compound	symmetry	system	functional	remark	result	lab value
LaNiBi	F-43m	+3.6% shear strain between [001] and [110]	DFT (LDA)	-	calculated smallest valence-to-conduction band gap at the same k-point 0.758 eV	-
ordered Ca0.25Sr0.75S	No. 65	-	PET-OMat-S+D3(BJ) (machine-learned potential)	-	minimum optical phonon frequency ω_min at the Γ point (imaginary modes negative) 88.69 cm⁻¹; average lattice thermal conductivity at 300 K 8.816 W/m-K; direction-averaged lattice contribution to the thermal conductivity at 300 K with every element isotopically pure 8.906 W/m-K	-
Sr7CaAs4	R3m	-	PET-MAD-S 1.6 (machine-learned potential)	-	elastic modulus C44 13.35 GPa; Hill-averaged Poisson ratio 0.224; longitudinal wave velocity of the polycrystalline aggregate 3.843 km s⁻¹; S-wave velocity of the polycrystalline material 2.292 km s⁻¹; elastic-constant Debye temperature TD 215.4 K	-
BaSr2ZnSi2O8	No. 164	(11-20)-plane biaxial strain: -0.75%	DFT-r2SCAN	-	cell volume per atom 13.1 Å³/atom	-
lead(II,IV) oxide	No. 55	uniaxial strain ε = +3% along [010]	PET-OMat-S (machine-learned potential)	-	cell volume per atom 18.1 Å³/atom	unstrained Pb3O4 (P42/mbc): volume = 18.20 Å³/atom (293 K, diffraction)
LiBiTi2O6	No. 99	-	vdW-DF3-opt1	doubtful	CBM effective mass 0.95 m₀	-
chalcopyrite BeGeAs2	-	-	DFT-r2SCAN	-	ρ 4.859 g/cm^3; mean nearest-neighbor separation 2.301 Å; a-axis lattice constant 5.400 Å; lattice constant c 10.85 Å; average Be-site bond length (4 nearest neighbors) 2.257 Å	-
Sc2ZrGaC	No. 123	-	DFT-r2SCAN	-	a-axis lattice constant 4.442 Å; lattice constant c 4.523 Å; ρ 4.891 g/cm^3; mean nearest-neighbor separation 2.413 Å; mean bond length at the Ga site for 12-fold coordination 3.160 Å	-
HfRu2Si	No. 225	-	DFT-PBEsol	-	calculated smallest valence-to-conduction band gap at the same k-point 0.287 eV	-
ZrAgSn	No. 186	-	MACE-MPA-0 (machine-learned potential)	without LO-TO splitting	ω_max(Γ) 187 cm⁻¹	-
Cu2Ga2S5	No. 164	-	r²SCAN+rVV10	-	average DOS within approximately ±0.2 eV of the Fermi level 0.465 states/eV per atom	-
Be2Zn3S5	No. 160	-	DFT-PBEsol	-	elastic modulus C13 47.53 GPa; elastic modulus C33 178.7 GPa; elastic modulus C44 35.74 GPa; Hill-averaged Poisson ratio 0.288; longitudinal wave velocity of the polycrystalline aggregate 6.212 km s⁻¹; S-wave velocity of the polycrystalline material 3.387 km s⁻¹	-
La2MnO4	No. 139	-	DFT-r2SCAN	not the ground state	magnetic moment 0.65 Bohr magnetons per atom	-
LiFeF6	No. 148	-	DFT (LDA)	doubtful	CBM effective mass 2.83 m₀	-
ordered Mg0.25Cd0.5Zn0.25Se	No. 160	-	DFT-r2SCAN	-	CBM effective mass 0.13 m₀	-
TaPtZn2	No. 99	-	DFT-PBEsol	-	minimum optical phonon frequency ω_min at the Γ point (imaginary modes negative) 105.0 cm⁻¹; phonon-limited basal-plane resistivity at 300 K 21.26 micro-ohm cm; c-axis ρe-ph at 300 K 20.25 micro-ohm cm; EPC constant λ 0.400; electronic MFP λe (T = 300 K) 11.25 nm	-
Cs4Au2BiSb	Amm2	-	DFT-PBEsol	doubtful	CBM effective mass 0.65 m₀	-
NaCdP	No. 194	-	B3LYP	-	calculated band gap Eg 1.28 eV	-
ScIn3O6	No. 146	at the lattice parameters of YIn3O6	DFT-r2SCAN	-	minimum optical phonon frequency ω_min at the Γ point (imaginary modes negative) 124.8 cm⁻¹; mean clamped-ion dielectric constant 4.519; n_avg (long-wavelength limit, mean over directions) 2.126; optical birefringence (extraordinary minus ordinary) -0.066	-
Sr3GaO	Pm-3m	-	SevenNet-l3i5 (machine-learned potential)	-	longitudinal wave velocity of the polycrystalline aggregate 3.825 km s⁻¹; S-wave velocity of the polycrystalline material 2.197 km s⁻¹; elastic-constant Debye temperature TD 240.5 K	-
In2Al5Sb4As3	No. 160	at p = 1 GPa	N12	-	calculated band gap Eg 0.43 eV	-
La3Ge	No. 221	-	DFT-PBEsol	-	formation energy per atom -0.43 eV atom⁻¹	-
ZrAuZn4	No. 191	-	DFT-PBEsol	-	bulk modulus 123 GPa	-
MgGa2GeN4	No. 25	-	DFT (LDA)	-	minimum optical phonon frequency ω_min at the Γ point (imaginary modes negative) 141.3 cm⁻¹	-
InSe	C2/m	-	HSE06+D3(BJ)	-	calculated band gap Eg 1.13 eV	InSe (phase not stated): band gap = 1.3 eV (300 K)
θ-manganese mononitride	No. 139	(001)-plane biaxial strain: +1.6%	DFT-PBEsol	-	cell volume per atom 8.7 Å³/atom	-
Bi2O2Se	I4/mmm	+3% biaxial strain in the (100) plane, other dimensions held	DFT-PBEsol	without LO-TO splitting	ω_max(Γ) 404 cm⁻¹	-
ScPtAu	No. 107	-	DFT-HSE06	-	calculated band gap Eg 0.00 eV	-
cadmium cyanamide	No. 166	uniaxial strain ε = -0.75% along [1-100]	PET-OMat-S (machine-learned potential)	-	cell volume per atom 13.7 Å³/atom	unstrained CdCN2 (R-3m): volume = 13.10 Å³/atom (diffraction)
Ca2La4Mn2ON	No. 139	-	DFT (LDA)	-	magnetic moment 0.70 Bohr magnetons per atom	-
Al4La	No. 139	-	DFT-HSE06	-	calculated band gap Eg 0.00 eV	-
Ti3AuN	No. 221	(001)-plane biaxial strain: +3%	HISS	doubtful	average of the two in-plane principal stresses (tension taken as positive) 4.050 GPa	-